Relaxed structures from a DFT study of Co on Nb's site in LiNbO3 (R3c)

They can include metastable forms and reference structures, such as a clean host or a free molecule. Learned potentials proposed many of the starting structures, and made any amorphous part.

A periodic cell (CoLi16Nb15O48, charge -2), relaxed in r2SCAN with forces of up to 0.17 eV/Å left:
80
Lattice="-5.1376 -8.8986 0 -10.2753 0 0 -5.1376 -2.9662 -9.2559" pbc="T T T"
Li -5.141 -2.96 -9.119
Nb -18.002 -10.395 -8.542
Nb -12.821 -10.39 -8.546
Nb -15.405 -5.905 -8.541
Nb -10.273 -5.93 -8.531
O -14.522 -10.571 -7.675
O -17.302 -8.837 -7.671
O -12.159 -8.818 -7.693
O -14.417 -7.295 -7.669
O -9.315 -7.314 -7.654
O -11.956 -6.078 -7.661
O -6.835 -6.126 -7.7
O -9.56 -4.408 -7.656
O -11.832 -2.857 -7.692
O -9.327 -10.656 -7.568
O -14.848 -4.395 -7.555
O -6.661 -2.746 -7.568
Li -15.413 -8.904 -6.968
Li -10.287 -9.03 -6.898
Li -12.936 -4.39 -6.897
Li -7.576 -4.408 -6.907
Co -5.137 -2.963 -6.378
Nb -12.846 -7.421 -6.243
Nb -7.7 -7.415 -6.246
Nb -10.278 -2.96 -6.243
O -16.117 -10.318 -5.367
O -13.833 -8.8 -5.367
O -16.293 -7.578 -5.359
O -11.172 -7.606 -5.369
O -8.375 -5.867 -5.378
O -11.277 -4.325 -5.376
O -10.854 -10.359 -5.337
O -8.658 -8.765 -5.338
O -13.537 -5.916 -5.342
O -6.147 -4.21 -5.332
O -13.825 -3.215 -5.335
O -8.634 -3.112 -5.329
Li -5.136 -5.854 -4.679
Li -7.642 -1.519 -4.684
Li -2.635 -1.518 -4.677
Li -10.272 -5.933 -4.567
Nb -10.32 -9.017 -4.01
Nb -7.576 -4.429 -4.014
Nb -12.922 -4.345 -4.016
Nb -15.413 -8.896 -3.917
O -11.992 -9.091 -3.053
O -9.637 -7.398 -3.068
O -6.686 -5.837 -3.053
O -11.867 -5.749 -3.062
O -9.328 -4.653 -3.072
O -12.151 -2.87 -3.055
O -6.809 -9.053 -3.03
O -14.707 -7.382 -3.022
O -4.246 -4.65 -3.002
O -7.037 -2.902 -2.989
O -9.314 -1.37 -3.023
O -4.136 -1.361 -2.997
Li -12.796 -7.363 -2.32
Li -7.775 -7.401 -2.323
Li -10.253 -3.033 -2.324
Li -5.136 -2.97 -2.319
Nb -10.28 -5.929 -1.713
Nb -5.155 -5.933 -1.614
Nb -7.702 -1.464 -1.615
Nb -2.559 -1.492 -1.612
O -11.301 -7.271 -0.752
O -8.373 -8.866 -0.688
O -13.554 -8.845 -0.702
O -6.121 -7.315 -0.714
O -8.614 -6.151 -0.741
O -13.774 -6.118 -0.68
O -10.922 -4.382 -0.744
O -5.836 -4.395 -0.722
O -3.554 -2.856 -0.723
O -8.695 -2.813 -0.685
O -11.165 -1.639 -0.703
O -6.033 -1.648 -0.715
Li -10.285 -8.843 -0.014
Li -12.795 -4.468 -0.013
Li -7.747 -4.478 -0.016

A periodic cell (CoLi16Nb15O48, charge -2, atomic moments summing to 2 μB), relaxed in r2SCAN with forces of up to 0.27 eV/Å left:
80
Lattice="-5.1376 -8.8986 0 -10.2753 0 0 -5.1376 -2.9662 -9.2559" pbc="T T T"
Li -5.143 -2.942 -9.122
Nb -17.993 -10.375 -8.55
Nb -12.834 -10.388 -8.543
Nb -15.403 -5.893 -8.529
Nb -10.274 -5.931 -8.528
O -14.534 -10.559 -7.678
O -9.352 -10.579 -7.666
O -17.289 -8.828 -7.675
O -12.165 -8.816 -7.69
O -14.423 -7.289 -7.663
O -9.313 -7.311 -7.651
O -11.955 -6.077 -7.653
O -6.83 -6.123 -7.695
O -9.563 -4.405 -7.655
O -11.839 -2.847 -7.688
O -6.705 -2.779 -7.624
O -14.82 -4.385 -7.538
Li -15.415 -8.898 -6.957
Li -10.296 -9.022 -6.91
Li -12.916 -4.376 -6.888
Li -7.596 -4.414 -6.906
Co -5.118 -2.976 -6.32
Nb -12.849 -7.418 -6.24
Nb -7.706 -7.416 -6.238
Nb -10.282 -2.964 -6.24
O -16.112 -10.319 -5.358
O -13.831 -8.8 -5.362
O -16.298 -7.584 -5.353
O -11.172 -7.624 -5.369
O -8.403 -5.89 -5.37
O -11.269 -4.33 -5.373
O -10.854 -10.376 -5.339
O -8.656 -8.783 -5.339
O -13.542 -5.914 -5.336
O -6.199 -4.299 -5.341
O -13.747 -3.185 -5.345
O -8.634 -3.113 -5.329
Li -5.147 -5.872 -4.678
Li -7.638 -1.525 -4.695
Li -2.608 -1.516 -4.664
Li -10.282 -5.945 -4.57
Nb -10.299 -9.009 -3.991
Nb -12.916 -4.353 -3.993
Nb -7.587 -4.437 -3.998
Nb -15.41 -8.9 -3.916
O -11.982 -9.101 -3.059
O -9.631 -7.407 -3.072
O -11.864 -5.761 -3.078
O -9.353 -4.658 -3.081
O -6.808 -9.061 -3.027
O -14.708 -7.379 -3.026
O -6.702 -5.84 -3.032
O -4.264 -4.633 -3.026
O -12.145 -2.886 -3.026
O -7.03 -2.911 -2.991
O -9.313 -1.372 -3.017
O -4.133 -1.374 -2.998
Li -12.794 -7.37 -2.338
Li -7.773 -7.407 -2.326
Li -10.25 -3.032 -2.322
Li -5.138 -2.969 -2.306
Nb -10.278 -5.916 -1.701
Nb -5.15 -5.934 -1.61
Nb -7.702 -1.464 -1.612
Nb -2.556 -1.487 -1.6
O -11.297 -7.275 -0.774
O -8.611 -6.139 -0.757
O -8.389 -8.858 -0.709
O -13.547 -8.844 -0.714
O -6.119 -7.303 -0.715
O -13.75 -6.093 -0.718
O -10.923 -4.378 -0.737
O -5.83 -4.391 -0.719
O -3.552 -2.85 -0.714
O -8.695 -2.814 -0.681
O -11.161 -1.63 -0.688
O -6.033 -1.649 -0.713
Li -10.291 -8.843 -0.015
Li -12.79 -4.456 -0.007
Li -7.742 -4.475 -0.013

A periodic cell (CoLi16Nb15O48, charge -2, atomic moments summing to 3.9 μB), relaxed in r2SCAN with forces of up to 0.25 eV/Å left:
80
Lattice="-5.1376 -8.8986 0 -10.2753 0 0 -5.1376 -2.9662 -9.2559" pbc="T T T"
Li -5.137 -2.949 -9.065
Nb -17.993 -10.381 -8.55
Nb -12.846 -10.398 -8.55
Nb -15.402 -5.895 -8.523
Nb -10.277 -5.928 -8.539
O -14.54 -10.556 -7.679
O -9.344 -10.559 -7.664
O -17.282 -8.832 -7.677
O -12.164 -8.832 -7.684
O -14.426 -7.297 -7.665
O -9.306 -7.31 -7.664
O -11.952 -6.087 -7.656
O -6.828 -6.115 -7.676
O -9.563 -4.408 -7.658
O -11.835 -2.853 -7.689
O -6.734 -2.816 -7.653
O -14.771 -4.384 -7.633
Li -15.413 -8.904 -6.956
Li -10.288 -9.002 -6.922
Li -12.939 -4.355 -6.887
Li -7.602 -4.413 -6.897
Nb -12.84 -7.419 -6.243
Nb -7.71 -7.416 -6.248
Nb -10.277 -2.971 -6.241
Co -5.19 -2.908 -6.248
O -10.908 -10.354 -5.363
O -16.113 -10.325 -5.359
O -13.834 -8.796 -5.362
O -8.677 -8.795 -5.358
O -16.308 -7.586 -5.351
O -11.168 -7.616 -5.365
O -8.41 -5.9 -5.36
O -11.257 -4.336 -5.37
O -13.538 -5.921 -5.33
O -6.174 -4.336 -5.338
O -13.73 -3.208 -5.336
O -8.621 -3.118 -5.336
Li -5.143 -5.88 -4.664
Li -12.885 -1.528 -4.691
Li -7.667 -1.502 -4.664
Li -10.285 -5.918 -4.561
Nb -12.915 -4.362 -3.986
Nb -7.595 -4.443 -3.991
Nb -15.415 -8.897 -3.925
Nb -10.272 -8.944 -3.946
O -11.96 -9.086 -3.056
O -9.592 -7.4 -3.067
O -11.836 -5.782 -3.079
O -9.349 -4.656 -3.073
O -6.813 -9.06 -3.034
O -14.713 -7.379 -3.03
O -6.707 -5.842 -3.02
O -4.251 -4.637 -3.008
O -12.141 -2.889 -3.026
O -7.018 -2.906 -3.018
O -9.302 -1.369 -3.032
O -4.148 -1.384 -3.026
Li -12.792 -7.364 -2.322
Li -7.747 -7.396 -2.289
Li -10.247 -3.025 -2.331
Li -5.139 -2.975 -2.296
Nb -10.295 -5.887 -1.676
Nb -5.148 -5.941 -1.605
Nb -7.712 -1.475 -1.616
Nb -2.549 -1.49 -1.608
O -11.28 -7.279 -0.778
O -8.614 -6.131 -0.756
O -8.402 -8.854 -0.732
O -13.536 -8.85 -0.72
O -6.115 -7.314 -0.713
O -13.742 -6.099 -0.721
O -10.95 -4.366 -0.743
O -5.832 -4.398 -0.716
O -8.692 -2.835 -0.709
O -3.556 -2.847 -0.722
O -6.034 -1.656 -0.72
O -11.169 -1.633 -0.696
Li -10.296 -8.849 -0.014
Li -12.81 -4.452 0
Li -7.739 -4.485 -0.011

A periodic cell (CoLi16Nb15O48, atomic moments summing to 1.9 μB), relaxed in r2SCAN with forces of up to 0.20 eV/Å left:
80
Lattice="-5.1376 -8.8986 0 -10.2753 0 0 -5.1376 -2.9662 -9.2559" pbc="T T T"
Li -15.413 -11.843 -9.254
Li -17.969 -7.425 -9.251
Li -12.859 -7.418 -9.254
Li -5.135 -2.959 -9.15
Nb -18.027 -10.399 -8.525
Nb -12.805 -10.414 -8.528
Nb -15.401 -5.88 -8.529
Nb -10.272 -5.932 -8.546
O -14.51 -10.573 -7.676
O -17.308 -8.847 -7.671
O -12.156 -8.846 -7.675
O -14.421 -7.282 -7.673
O -9.297 -7.301 -7.663
O -11.952 -6.102 -7.671
O -6.816 -6.11 -7.685
O -9.58 -4.401 -7.662
O -11.854 -2.849 -7.684
O -9.377 -10.644 -7.568
O -14.82 -4.361 -7.553
O -6.641 -2.792 -7.556
Li -15.412 -8.901 -6.957
Li -10.274 -8.975 -6.912
Li -12.898 -4.426 -6.922
Li -7.633 -4.418 -6.911
Nb -12.854 -7.424 -6.255
Nb -7.691 -7.415 -6.254
Nb -10.28 -2.951 -6.251
Co -5.134 -2.957 -6.279
O -10.892 -10.444 -5.385
O -16.108 -10.316 -5.37
O -13.834 -8.788 -5.367
O -8.687 -8.767 -5.357
O -16.298 -7.585 -5.362
O -11.173 -7.638 -5.371
O -13.523 -5.884 -5.361
O -8.346 -5.851 -5.379
O -11.317 -4.303 -5.38
O -6.067 -4.213 -5.381
O -13.884 -3.147 -5.386
O -8.629 -3.134 -5.341
Li -7.746 -10.388 -4.664
Li -5.127 -5.881 -4.668
Li -7.679 -1.515 -4.659
Li -10.27 -5.923 -4.619
Nb -10.27 -8.923 -3.958
Nb -7.676 -4.427 -3.956
Nb -15.411 -8.896 -3.922
Nb -12.87 -4.446 -3.949
O -11.959 -9.098 -3.077
O -6.698 -5.813 -3.073
O -9.349 -4.644 -3.053
O -12.173 -2.896 -3.08
O -4.142 -1.376 -3.052
O -6.815 -9.068 -3.043
O -14.717 -7.368 -3.035
O -9.615 -7.391 -3.045
O -11.863 -5.781 -3.046
O -4.25 -4.637 -3.037
O -7.023 -2.907 -3.028
O -9.296 -1.367 -3.037
Li -12.827 -7.406 -2.301
Li -7.721 -7.411 -2.307
Li -10.269 -2.987 -2.314
Li -5.136 -2.97 -2.323
Nb -10.273 -5.927 -1.594
Nb -5.153 -5.935 -1.615
Nb -7.701 -1.465 -1.617
Nb -2.56 -1.492 -1.619
O -8.37 -8.862 -0.701
O -13.54 -8.837 -0.718
O -11.284 -7.283 -0.729
O -6.134 -7.307 -0.722
O -13.771 -6.122 -0.69
O -8.605 -6.13 -0.711
O -10.947 -4.385 -0.723
O -5.83 -4.397 -0.733
O -8.699 -2.814 -0.699
O -3.556 -2.85 -0.737
O -11.167 -1.653 -0.716
O -6.034 -1.652 -0.728

A periodic cell (CoLi16Nb15O48, atomic moments summing to 3.8 μB), relaxed in r2SCAN with forces of up to 0.18 eV/Å left:
80
Lattice="-5.1376 -8.8986 0 -10.2753 0 0 -5.1376 -2.9662 -9.2559" pbc="T T T"
Li -15.415 -11.843 -9.255
Li -17.96 -7.412 -9.247
Li -12.844 -7.407 -9.243
Li -5.097 -2.937 -9.122
Nb -17.999 -10.367 -8.554
Nb -10.269 -5.93 -8.551
Nb -12.793 -10.419 -8.513
Nb -15.403 -5.868 -8.518
O -14.502 -10.565 -7.666
O -9.361 -10.531 -7.714
O -12.15 -8.851 -7.655
O -17.277 -8.819 -7.682
O -14.418 -7.271 -7.665
O -9.287 -7.301 -7.676
O -11.945 -6.109 -7.668
O -6.813 -6.097 -7.664
O -9.582 -4.4 -7.662
O -11.848 -2.845 -7.689
O -14.805 -4.346 -7.558
O -6.652 -2.81 -7.549
Li -15.409 -8.891 -6.954
Li -10.255 -8.962 -6.95
Li -12.891 -4.411 -6.944
Li -7.668 -4.427 -6.892
Nb -12.853 -7.419 -6.25
Nb -7.698 -7.423 -6.256
Nb -10.294 -2.947 -6.26
Co -5.183 -3.002 -6.209
O -10.909 -10.466 -5.41
O -16.112 -10.314 -5.366
O -13.84 -8.782 -5.364
O -8.707 -8.797 -5.377
O -16.314 -7.59 -5.351
O -11.173 -7.637 -5.361
O -13.53 -5.876 -5.36
O -8.401 -5.894 -5.363
O -11.351 -4.29 -5.386
O -6.164 -4.332 -5.353
O -13.929 -3.12 -5.395
O -8.644 -3.157 -5.344
Li -7.736 -10.378 -4.647
Li -10.281 -5.911 -4.622
Li -5.142 -5.912 -4.642
Li -7.715 -1.524 -4.645
Nb -15.414 -8.899 -3.92
Nb -10.241 -8.886 -3.937
Nb -12.852 -4.478 -3.927
Nb -7.68 -4.465 -3.949
O -11.944 -9.116 -3.1
O -9.387 -4.657 -3.058
O -4.272 -4.625 -3.071
O -12.181 -2.906 -3.078
O -4.142 -1.374 -3.053
O -6.817 -9.072 -3.04
O -14.721 -7.364 -3.043
O -9.584 -7.385 -3.028
O -11.867 -5.803 -3.045
O -6.723 -5.832 -3.031
O -7.034 -2.921 -3.045
O -9.298 -1.369 -3.039
Li -12.821 -7.427 -2.302
Li -7.695 -7.418 -2.274
Li -10.268 -2.986 -2.315
Li -5.142 -2.97 -2.331
Nb -10.24 -5.9 -1.574
Nb -5.138 -5.935 -1.612
Nb -7.697 -1.476 -1.624
Nb -2.556 -1.489 -1.614
O -13.505 -8.829 -0.754
O -11.244 -7.284 -0.765
O -13.724 -6.092 -0.754
O -8.365 -8.854 -0.702
O -6.116 -7.3 -0.707
O -8.584 -6.108 -0.693
O -10.95 -4.372 -0.714
O -5.82 -4.397 -0.732
O -8.695 -2.81 -0.691
O -3.549 -2.846 -0.734
O -6.025 -1.662 -0.736
O -11.162 -1.645 -0.713

A periodic cell (CoLi16Nb15O48, charge +2, atomic moments summing to 3.5 μB), relaxed in r2SCAN with forces of up to 0.27 eV/Å left:
80
Lattice="-5.1376 -8.8986 0 -10.2753 0 0 -5.1376 -2.9662 -9.2559" pbc="T T T"
Li -12.833 -7.389 -9.244
Li -7.727 -7.416 -9.239
Li -10.267 -2.982 -9.243
Li -5.13 -2.959 -9.236
Nb -10.268 -5.935 -8.563
Nb -18.026 -10.403 -8.516
Nb -12.819 -10.395 -8.537
Nb -15.403 -5.886 -8.529
O -14.509 -10.581 -7.662
O -17.323 -8.852 -7.654
O -14.416 -7.27 -7.657
O -9.266 -7.279 -7.666
O -11.938 -6.152 -7.675
O -9.62 -4.392 -7.667
O -9.426 -10.656 -7.595
O -12.139 -8.876 -7.634
O -6.792 -6.087 -7.645
O -14.743 -4.325 -7.593
O -6.663 -2.854 -7.608
O -11.881 -2.849 -7.639
Li -10.231 -8.898 -6.954
Li -12.822 -4.501 -6.98
Li -7.739 -4.439 -6.968
Li -15.413 -8.898 -6.939
Co -5.193 -3.008 -6.425
Nb -12.858 -7.427 -6.243
Nb -7.685 -7.413 -6.245
Nb -10.278 -2.944 -6.248
O -10.895 -10.554 -5.451
O -5.978 -4.204 -5.493
O -16.089 -10.321 -5.36
O -13.832 -8.788 -5.36
O -8.729 -8.75 -5.359
O -16.302 -7.596 -5.356
O -13.504 -5.86 -5.364
O -8.331 -5.831 -5.361
O -11.352 -4.287 -5.367
O -8.586 -3.175 -5.364
O -13.948 -3.043 -5.4
O -11.164 -7.655 -5.345
Li -10.277 -5.916 -4.684
Li -7.709 -10.32 -4.628
Li -15.366 -5.948 -4.618
Li -7.731 -1.521 -4.598
Nb -15.406 -8.895 -3.91
Nb -10.226 -8.801 -3.891
Nb -12.813 -4.516 -3.895
Nb -7.794 -4.448 -3.886
O -11.927 -9.106 -3.09
O -6.705 -5.787 -3.09
O -4.263 -4.625 -3.098
O -12.191 -2.913 -3.086
O -7.018 -2.912 -3.082
O -4.158 -1.377 -3.112
O -6.817 -9.079 -3.05
O -14.722 -7.356 -3.04
O -9.563 -7.326 -2.98
O -11.847 -5.836 -2.982
O -9.416 -4.616 -2.989
O -9.283 -1.366 -3.039
Li -5.142 -2.968 -2.36
Li -12.854 -7.454 -2.287
Li -7.658 -7.411 -2.297
Li -10.297 -2.931 -2.292
Nb -5.145 -5.924 -1.619
Nb -7.694 -1.474 -1.621
Nb -2.572 -1.49 -1.627
Nb -10.287 -5.924 -1.499
O -3.564 -2.85 -0.75
O -8.369 -8.856 -0.707
O -13.512 -8.833 -0.734
O -11.272 -7.304 -0.674
O -6.144 -7.284 -0.735
O -13.769 -6.126 -0.684
O -8.597 -6.1 -0.664
O -10.973 -4.379 -0.671
O -5.824 -4.39 -0.746
O -8.702 -2.812 -0.696
O -11.179 -1.672 -0.726
O -6.031 -1.663 -0.737

A periodic cell (CoLi16Nb15O48, charge +4), relaxed in r2SCAN with forces of up to 0.33 eV/Å left:
80
Lattice="-5.1376 -8.8986 0 -10.2753 0 0 -5.1376 -2.9662 -9.2559" pbc="T T T"
Li -12.709 -7.453 -9.21
Li -10.281 -2.964 -9.193
Nb -15.159 -5.939 -8.758
Nb -12.847 -10.368 -8.558
Nb -10.246 -5.902 -8.579
Nb -18.059 -10.368 -8.499
O -14.534 -4.316 -7.856
O -6.635 -2.887 -7.755
O -9.67 -4.353 -7.658
O -14.503 -10.571 -7.625
O -9.463 -10.616 -7.645
O -12.131 -8.9 -7.603
O -17.36 -8.793 -7.625
O -14.388 -7.281 -7.641
O -9.121 -7.171 -7.647
O -11.875 -6.206 -7.647
O -11.899 -2.806 -7.612
O -6.4 -5.572 -7.107
Li -10.239 -8.85 -7.029
Li -12.712 -4.536 -7.034
Li -15.436 -8.873 -6.944
Li -7.897 -4.248 -6.924
Co -5.148 -3.21 -6.787
Nb -12.872 -7.452 -6.213
Nb -10.331 -2.897 -6.234
Nb -7.727 -7.462 -6.15
O -6.012 -4.688 -6.062
O -13.494 -5.833 -5.377
O -11.408 -4.258 -5.362
O -8.621 -3.212 -5.356
O -4.062 -2.834 -5.358
O -16.122 -10.298 -5.321
O -13.837 -8.801 -5.331
O -8.732 -8.801 -5.29
O -11.151 -7.726 -5.345
O -16.305 -7.602 -5.331
O -8.413 -5.875 -5.303
O -5.307 -2.257 -5.208
Li -10.355 -5.922 -5.056
Li -15.371 -5.971 -4.604
Li -7.876 -1.558 -4.552
Li -7.68 -10.341 -4.506
Nb -15.421 -8.872 -3.886
Nb -12.803 -4.565 -3.851
Nb -10.184 -8.752 -3.817
Nb -7.915 -4.47 -3.84
O -11.934 -9.118 -3.111
O -6.739 -5.76 -3.094
O -4.289 -4.635 -3.129
O -12.259 -2.902 -3.112
O -7.059 -2.922 -3.123
O -6.811 -9.089 -3.004
O -14.727 -7.334 -3.045
O -9.282 -1.354 -3.021
O -4.152 -1.306 -2.986
O -9.553 -7.304 -2.901
O -11.88 -5.85 -2.909
O -9.49 -4.555 -2.889
Li -10.391 -2.846 -2.466
Li -5.153 -2.982 -2.442
Li -7.632 -7.4 -2.286
Li -12.907 -7.432 -2.244
Nb -7.614 -1.404 -1.696
Nb -5.167 -5.899 -1.643
Nb -2.597 -1.486 -1.581
Nb -10.318 -5.916 -1.453
O -13.479 -8.841 -0.754
O -6.198 -7.251 -0.789
O -8.39 -8.86 -0.673
O -13.794 -6.158 -0.696
O -5.791 -4.37 -0.73
O -8.583 -2.897 -0.724
O -3.531 -2.877 -0.715
O -11.149 -1.744 -0.744
O -6.01 -1.653 -0.74
O -11.272 -7.296 -0.639
O -8.623 -6.068 -0.62
O -11.054 -4.398 -0.519
Li -15.433 -8.865 -0.215
Li -2.694 -4.537 -0.038

A periodic cell (CoLi16Nb15O48, charge -4, atomic moments summing to 2 μB), relaxed in r2SCAN with forces of up to 0.28 eV/Å left:
80
Lattice="-5.1376 -8.8986 0 -10.2753 0 0 -5.1376 -2.9662 -9.2559" pbc="T T T"
Li -5.139 -2.973 -9.042
Nb -18.007 -10.399 -8.572
Nb -12.852 -10.387 -8.559
Nb -15.391 -5.939 -8.562
Nb -10.279 -5.929 -8.531
O -14.552 -10.552 -7.676
O -17.296 -8.834 -7.662
O -12.161 -8.821 -7.673
O -14.418 -7.328 -7.655
O -6.836 -6.114 -7.674
O -14.778 -4.438 -7.653
O -11.831 -2.862 -7.677
O -6.757 -2.804 -7.689
O -9.336 -10.561 -7.647
O -9.325 -7.315 -7.649
O -11.957 -6.069 -7.644
O -9.554 -4.41 -7.647
Li -15.423 -8.91 -6.975
Li -10.312 -9.067 -6.897
Li -7.547 -4.403 -6.895
Li -12.965 -4.342 -6.905
Co -5.144 -2.983 -6.371
Nb -7.697 -7.412 -6.262
Nb -12.839 -7.417 -6.241
Nb -10.284 -2.974 -6.245
O -16.111 -10.322 -5.351
O -11.176 -7.561 -5.356
O -8.409 -5.892 -5.354
O -11.23 -4.346 -5.355
O -10.939 -10.257 -5.319
O -13.826 -8.797 -5.343
O -8.657 -8.768 -5.326
O -16.293 -7.58 -5.343
O -13.555 -5.919 -5.327
O -6.192 -4.307 -5.304
O -13.66 -3.204 -5.322
O -8.621 -3.102 -5.343
Li -5.147 -5.859 -4.685
Li -7.642 -1.515 -4.692
Li -2.611 -1.518 -4.69
Li -10.268 -5.937 -4.541
Nb -10.318 -9.026 -4.016
Nb -7.584 -4.45 -4.023
Nb -12.925 -4.337 -4.011
Nb -15.411 -8.896 -3.917
O -9.611 -7.366 -3.067
O -11.849 -5.779 -3.075
O -9.362 -4.621 -3.069
O -11.974 -9.057 -3.006
O -6.808 -9.048 -3.024
O -14.701 -7.384 -3.014
O -6.698 -5.851 -3.013
O -4.265 -4.63 -3.01
O -12.137 -2.884 -3.005
O -7.031 -2.903 -2.992
O -9.32 -1.369 -3.015
O -4.139 -1.389 -3.003
Li -12.777 -7.351 -2.311
Li -7.791 -7.399 -2.317
Li -10.256 -3.049 -2.31
Li -5.145 -2.971 -2.315
Nb -10.273 -5.932 -1.752
Nb -5.159 -5.935 -1.617
Nb -7.686 -1.469 -1.634
Nb -2.563 -1.494 -1.609
O -11.282 -7.264 -0.754
O -8.595 -6.129 -0.766
O -10.937 -4.377 -0.759
O -13.557 -8.853 -0.69
O -8.415 -8.849 -0.734
O -6.107 -7.309 -0.705
O -13.748 -6.093 -0.721
O -5.835 -4.394 -0.706
O -3.549 -2.857 -0.702
O -8.682 -2.825 -0.687
O -6.017 -1.655 -0.704
O -11.179 -1.628 -0.703
Li -10.301 -8.83 -0.031
Li -12.775 -4.472 -0.019
Li -7.747 -4.492 -0.03

A periodic cell (CoLi16Nb15O48, charge -4, atomic moments summing to 3.9 μB), relaxed in r2SCAN with forces of up to 0.31 eV/Å left:
80
Lattice="-5.1376 -8.8986 0 -10.2753 0 0 -5.1376 -2.9662 -9.2559" pbc="T T T"
Li -5.143 -2.958 -9.064
Nb -12.835 -10.431 -8.585
Nb -10.258 -5.971 -8.586
Nb -17.991 -10.37 -8.544
Nb -15.406 -5.922 -8.545
O -14.545 -10.537 -7.656
O -9.34 -10.538 -7.673
O -17.271 -8.829 -7.666
O -14.434 -7.312 -7.667
O -6.835 -6.123 -7.684
O -14.743 -4.429 -7.677
O -11.84 -2.85 -7.683
O -6.732 -2.827 -7.67
O -12.199 -8.836 -7.646
O -9.305 -7.332 -7.649
O -11.959 -6.063 -7.64
O -9.587 -4.421 -7.619
Li -15.403 -8.904 -6.954
Li -10.328 -9.048 -6.907
Li -12.94 -4.352 -6.907
Li -7.577 -4.419 -6.906
Nb -12.798 -7.394 -6.288
Nb -10.239 -2.987 -6.283
Co -5.142 -2.968 -6.283
Nb -7.727 -7.415 -6.238
O -16.313 -7.582 -5.35
O -11.158 -7.562 -5.355
O -8.417 -5.895 -5.358
O -16.112 -10.329 -5.341
O -10.943 -10.245 -5.321
O -8.651 -8.79 -5.33
O -13.836 -8.741 -5.317
O -13.567 -5.905 -5.327
O -6.204 -4.362 -5.319
O -11.24 -4.301 -5.321
O -13.686 -3.19 -5.339
O -8.6 -3.1 -5.333
Li -12.797 -10.381 -4.699
Li -5.152 -5.894 -4.677
Li -12.873 -1.532 -4.68
Li -10.279 -5.919 -4.556
Nb -10.332 -9.01 -3.991
Nb -15.395 -8.936 -3.976
Nb -12.925 -4.379 -4.044
Nb -7.576 -4.429 -3.991
O -9.609 -7.373 -3.08
O -11.855 -5.788 -3.076
O -9.354 -4.637 -3.084
O -11.986 -9.06 -3.005
O -6.813 -9.045 -3.014
O -14.745 -7.394 -2.986
O -6.72 -5.84 -3.006
O -4.272 -4.61 -2.994
O -12.173 -2.905 -2.987
O -7.002 -2.894 -2.999
O -9.3 -1.388 -3.02
O -4.154 -1.373 -3.006
Li -12.806 -7.36 -2.324
Li -7.779 -7.406 -2.31
Li -10.27 -3.054 -2.336
Li -5.126 -2.965 -2.285
Nb -10.282 -5.937 -1.73
Nb -5.112 -5.949 -1.653
Nb -2.516 -1.472 -1.659
Nb -7.72 -1.472 -1.608
O -11.284 -7.284 -0.766
O -8.615 -6.13 -0.767
O -10.934 -4.381 -0.767
O -13.552 -8.855 -0.696
O -8.419 -8.844 -0.715
O -6.114 -7.265 -0.662
O -13.718 -6.093 -0.725
O -5.835 -4.396 -0.695
O -8.677 -2.859 -0.716
O -3.561 -2.802 -0.679
O -11.152 -1.637 -0.706
O -6.042 -1.649 -0.71
Li -10.293 -8.853 -0.019
Li -7.731 -4.508 -0.021
Li -12.787 -4.443 -0.033

A periodic cell (CoLi16Nb15O48, charge -3, atomic moments summing to 3 μB), relaxed in r2SCAN with forces of up to 0.35 eV/Å left:
80
Lattice="-5.1376 -8.8986 0 -10.2753 0 0 -5.1376 -2.9662 -9.2559" pbc="T T T"
Li -5.135 -2.962 -9.078
Nb -17.992 -10.378 -8.546
Nb -12.844 -10.389 -8.547
Nb -15.404 -5.927 -8.544
Nb -10.273 -5.93 -8.526
O -14.541 -10.555 -7.676
O -9.338 -10.544 -7.675
O -17.281 -8.827 -7.671
O -12.165 -8.818 -7.684
O -14.423 -7.317 -7.666
O -11.955 -6.077 -7.654
O -6.836 -6.126 -7.686
O -14.751 -4.43 -7.676
O -9.557 -4.41 -7.65
O -11.829 -2.853 -7.683
O -6.743 -2.807 -7.675
O -9.318 -7.317 -7.649
Li -15.415 -8.904 -6.958
Li -10.305 -9.037 -6.902
Li -12.938 -4.353 -6.901
Li -7.566 -4.415 -6.9
Co -5.137 -2.968 -6.286
Nb -12.841 -7.411 -6.235
Nb -7.713 -7.413 -6.236
Nb -10.276 -2.973 -6.236
O -16.107 -10.323 -5.353
O -13.833 -8.792 -5.352
O -11.178 -7.566 -5.356
O -8.413 -5.894 -5.362
O -11.238 -4.342 -5.365
O -10.936 -10.247 -5.322
O -8.654 -8.782 -5.335
O -16.301 -7.585 -5.345
O -13.557 -5.914 -5.336
O -6.21 -4.349 -5.32
O -13.67 -3.202 -5.332
O -8.619 -3.104 -5.334
Li -5.15 -5.875 -4.673
Li -12.883 -1.522 -4.677
Li -7.652 -1.501 -4.68
Li -10.271 -5.934 -4.552
Nb -10.329 -9.015 -3.992
Nb -7.577 -4.437 -3.996
Nb -12.921 -4.343 -3.995
Nb -15.412 -8.897 -3.916
O -9.615 -7.375 -3.083
O -11.856 -5.774 -3.082
O -9.354 -4.639 -3.087
O -11.985 -9.066 -3.008
O -6.809 -9.056 -3.027
O -14.71 -7.378 -3.022
O -6.71 -5.843 -3.007
O -4.268 -4.631 -3.016
O -12.141 -2.886 -3.013
O -7.015 -2.893 -3.004
O -9.312 -1.371 -3.018
O -4.143 -1.382 -3.007
Li -12.79 -7.352 -2.316
Li -7.782 -7.402 -2.324
Li -10.252 -3.045 -2.325
Li -5.139 -2.969 -2.298
Nb -10.276 -5.933 -1.734
Nb -5.151 -5.939 -1.604
Nb -7.708 -1.471 -1.606
Nb -2.561 -1.487 -1.604
O -11.293 -7.275 -0.772
O -8.606 -6.139 -0.767
O -10.928 -4.381 -0.768
O -13.55 -8.854 -0.699
O -8.409 -8.852 -0.728
O -6.107 -7.311 -0.709
O -13.742 -6.093 -0.724
O -5.83 -4.394 -0.711
O -3.557 -2.853 -0.71
O -8.682 -2.849 -0.719
O -6.032 -1.655 -0.706
O -11.174 -1.638 -0.704
Li -10.3 -8.836 -0.021
Li -12.78 -4.461 -0.018
Li -7.743 -4.495 -0.016
